When tetragonal MoN$_2$Zr [P4/mmm] is calculated with r2SCAN meta-GGA, the V/N is 11.1 Å³/atom.
We ran MACE-MPA-0 (machine-learned potential) on monoclinic AgCu$_5$Sn$_2$ [Pm] and found that its V/N is 15.3 Å³/atom.
We ran r2SCAN meta-GGA on tetragonal titanium(IV) oxide [P4$_2$/nmc] and found that its V/N is 9.8 Å³/atom. In the lab, TiO2 (P42/mnm) shows a volume of 10.41 Å³/atom (diffraction).
When SnGe7 [Cm] (-2% biaxial strain in the (001) plane) is calculated with DFT (PBE), the V/N is 25.0 Å³/atom.
When BaPbZr2O6 [P4/mmm] is calculated with DFT-LDA, the V/N is 14.1 Å³/atom.
When LaFe2P2 [I4/mmm] (+1.6% biaxial strain in the (001) plane) is calculated with DFT (PBE), the V/N is 16.0 Å³/atom.
When AlBP2 [P3m1] (+2% biaxial strain in the (0001) plane) is calculated with r2SCAN meta-GGA, the V/N is 16.5 Å³/atom.
When monoclinic GeN$_2$OSi [Cc] is calculated with DFT (PBE), the V/N is 13.2 Å³/atom.
We ran DFT (PBEsol) on rhombohedral Al$_4$NiPt$_3$ [R3] and found that its V/N is 13.9 Å³/atom.
We ran r2SCAN meta-GGA on delta-WN [P-6m2] (-1.5% biaxial strain in the (0001) plane) and found that its V/N is 10.0 Å³/atom. In the lab, unstrained WN (P-6m2) shows a volume of 10.23 Å³/atom (diffraction).
When tetragonal HfSb$_2$SrTe$_2$ [P4mm] ((100) biaxial strain, ε = -1.5%) is calculated with DFT (PBEsol), the V/N is 27.2 Å³/atom.
When trigonal AlAsIn$_2$Sb$_2$ [P3m1] (under 2 GPa) is calculated with RPBE, the V/N is 31.8 Å³/atom.
We ran PET-OMat-S (machine-learned potential) on orthorhombic Co$_3$Pd$_2$RuSi$_3$ [Amm2] and found that its V/N is 12.5 Å³/atom.
When columbium (under 4 GPa) is calculated with DFT (PBEsol), the V/N is 17.1 Å³/atom. Measurements on Nb (Im-3m) at ambient pressure find a volume of 17.98 Å³/atom (diffraction).
We ran DFT (PBEsol) on orthorhombic Ni$_2$W$_3$ [Immm] and found that its V/N is 13.7 Å³/atom.
When CrB2 [P63/mmc] (at 8 GPa) is calculated with PET-MAD-S 1.6 (machine-learned potential), the V/N is 7.5 Å³/atom. As measured, CrB2 (P6/mmm) at ambient pressure has a volume of 7.82 Å³/atom (diffraction).
When monoclinic O$_4$TiV [P2$_1$/c] ((001) biaxial strain, ε = +1%) is calculated with MACE-MPA-0 (machine-learned potential), the V/N is 10.7 Å³/atom.
When Ge2SbGaTe5 [P3m1] (-1.6% biaxial strain in the (0001) plane) is calculated with rev-vdW-DF2, the V/N is 28.0 Å³/atom.
We ran PET-OMat-S+D3(BJ) (machine-learned potential) on cubic ordered ZnTe$_{0.25}$Se$_{0.75}$ [P$\bar{4}$3m] (under 2 GPa) and found that its V/N is 23.3 Å³/atom.
We ran r2SCAN meta-GGA on wurtzite carborundum (ε_[0001] = -1%, uniaxial) and found that its V/N is 10.2 Å³/atom. Experimentally, unstrained SiC (P63mc) has a volume of 10.34 Å³/atom (diffraction).
We ran r2SCAN meta-GGA on hexagonal HfOs$_2$ [P6$_3$/mmc] (ε_[11$\bar{2}$0] = +0.75%, uniaxial) and found that its V/N is 16.6 Å³/atom.
We ran RPBE on rhombohedral O$_6$Sc$_2$SrTi [R3] and found that its V/N is 12.9 Å³/atom.
We ran PBE+D3 on trigonal Cd$_2$HgTe$_3$ [P3m1] and found that its V/N is 34.6 Å³/atom.
We ran optB88-vdW on orthorhombic Cl$_8$SbTa [Cmmm] (under 0.5 GPa) and found that its V/N is 26.6 Å³/atom.